Simulation summary

formula & symmetry & case & method & remark & result & experimental value \\
\hline
monoclinic ordered Sn$_{0.25}$Ge$_{0.75}$O$_2$ & P2 & - & MS2 & doubtful: it includes the strain energy of another functional's geometry & formation energy -1.8 eV per atom & - \\
trigonal WSSe & P3m1 & sheet, 1L & DFT (PBEsol) & doubtful & ionization potential 5.8 eV & - \\
cubic LiRuGa$_2$ & Fm-3m & - & DFT (PBE) & - & volume 14 Å³ per atom & volume = 14.03 Å³/atom (diffraction) \\
orthorhombic copper germanium selenide & - & - & PBE+D3(BJ) & doubtful: it includes the strain energy of another functional's geometry & formation energy -0.2 eV per atom & formation enthalpy = -173.9 kJ/mol (298 K, EMF) \\
BiSbTe3 & P2/m & Pb substituting for Bi, 12.5% Pb & PBE+D3 & - & computed gap between filled and empty levels 0.000 eV & - \\
beta-gallium oxide & C2/m & - & HSE06@PBE & - & computed band gap 4.0 eV & band gap = 4.85 eV (beta, monoclinic) \\
trigonal InGaAlP$_3$ & P3m1 & Mg$_{In}$ defect, biaxially strained by +1% in the ordered crystal's own (0001) plane, 1 out of 4 & DFT (PBE) & doubtful & net spin moment of the cell 0.212 μB; largest spin moment on one atom 0.019 μB & - \\
tetragonal LaIrP & I4$_1$md & (110) surface plane, t$_{film}$ = 4.4 Å & optB88-vdW & doubtful: it includes the strain energy of another functional's geometry & surface energy 1.3 J/m² & - \\